DFT results

Compound & Symmetry & System & Functional & Remark & Result & expt. \\
\hline
GeSi3 & P-4m2, #115 & - & PET-OMat-S (machine-learned potential) & without LO-TO splitting & highest optical phonon frequency at Γ 480 cm^-1 & Si0.75Ge0.25 (diamond-type random alloy, Fd-3m): highest zone-centre phonon 502 cm⁻¹ (film, 300 K, Raman scattering) \\
Ge2Y2O5 & P-3m1, #164 & - & LDA & - & mean atomic volume 14 A^3/atom & - \\
HgZnSe2 & R3m & +1.6% biaxial strain in the (11-20) plane & Stillinger-Weber (force field) & - & strain energy 3.808 meV per atom; average in-plane stress (tensile positive) 1.506 GPa & - \\
W3MoO12 & P4/mmm & +3.38% shear strain between [100] and [001] & r2SCAN & - & strain energy 3.552 meV per atom; shear stress component 2.446 GPa & - \\
InBNAs & R3m, #160 & - & r2SCAN & - & N(E) within ~0.2 eV of EF 0.028 states/eV per atom & - \\
SnZrHfGeO8 & Pm, #6 & under uniaxial strain of -1.5% in the [001] direction & WC & - & calculated minimum direct energy gap 2.086 eV & - \\
B2NP & P3m1 & +2% uniaxial strain along [0001] & r2SCAN & - & strain energy 6.907 meV per atom; axial stress under uniaxial loading (tensile positive) 12.53 GPa & - \\
PbGeSiO6 & P2 & - & SevenNet-l3i5 (machine-learned potential) & - & E_form -1.6 eV/atom & - \\
TiHfSiGe & Pmma, #51 & - & MACE-MPA-0 (machine-learned potential) & doubtful & mean atomic volume 17 A^3/atom & - \\
VMo2WS8 & Imm2, #44 & biaxial ε∥ = -2.4%, (010) plane & r2SCAN+D3(BJ) & - & longest S–neighbour distance in the first coordination sphere 2.385 Å; ε⊥ (normal to the (010) plane) 0.866 % & - \\
FeTl2F8 & P21/c & - & r2SCAN & - & net magnetization 0.4 μB per atom & - \\
CoPt3GeSi3 & Pm & +1.5% uniaxial strain along [100] & PBE & - & N(E) within ~0.2 eV of EF 0.302 states/eV per atom; strain energy 1.787 meV per atom; axial stress under uniaxial loading (tensile positive) 2.465 GPa & - \\
ZnMgNa2As2 & P-4m2, #115 & biaxial ε∥ = -1%, (001) plane & LDA & - & mean atomic volume 20 A^3/atom & - \\
ZrTi3O8 & Pm & +2% uniaxial strain along [100], other dimensions held & AM05 & - & calculated VBM–CBM gap 2.8 eV & - \\
K2ZnZrSe4 & F-43m & - & SevenNet-0 (machine-learned potential) & without LO-TO splitting & highest optical phonon frequency at Γ 326 cm^-1 & - \\
Sn2In3Ag3 & Pmm2, #25 & - & PBEsol & - & N(E) within ~0.2 eV of EF 0.361 states/eV per atom & - \\
CoCu6O4 & P4_2/nmc, #137 & - & PBE+U & - & unit cell dimension a 7.069 Å; c 5.327 Å & - \\
SnSc2La2Si & I4mm, #107 & biaxial ε∥ = -0.5%, (001) plane & PBEsol & - & N(E) within ~0.2 eV of EF 1.351 states/eV per atom; strain energy 0.476 meV per atom; average in-plane stress (tensile positive) -0.573 GPa & - \\
Ga2Al2PAs3 & R3m, #160 & - & PBEsol & - & calculated minimum direct energy gap 1.146 eV & - \\
VTa4N5 & P-6m2, #187 & - & r2SCAN & - & mean atomic volume 10 A^3/atom & - \\
MnCuO2 & P4/mmm, #123 & - & PBE & - & unit cell dimension a 2.907 Å; c 4.984 Å; theoretical density 5.934 g/cm³; avg. NN distance rNN 2.055 Å & MnCuO2 (crednerite, C2/m): density 5.3 g/cm³ \\
orthorhombic silicon(IV) selenide & Ibam, #72 & - & r2SCAN+D3(BJ) & - & mean atomic volume 28 A^3/atom & volume 28.28 Å³/atom (diffraction) \\
AlN (aluminium nitride) & P-6m2, #187 & - & PBEsol+D3 & - & mean atomic volume 9 A^3/atom & AlN (P63mc): volume 10.43 Å³/atom (diffraction) \\
1T-TiSe2 & P-3m1 & - & rev-vdW-DF2 & - & mean atomic volume 21 A^3/atom & volume 21.60 Å³/atom (diffraction) \\